According to Tersoff (force field), hexagonal-diamond germanium (+1.5% (112̄0) biaxial strain) has a volume of 23.2 Å³ per atom. Experimentally, unstrained Ge (Fd-3m) has a volume of 22.64 Å³/atom (298 K, diffraction).

According to HSE06 hybrid DFT, Sc3P2Bi (P63/mmc) (remark: doubtful: the average over energy may be far from the value at the Fermi level itself, and can even change the other way) has a density of states within about 0.4 eV of the Fermi level of 0.295 states/eV per atom.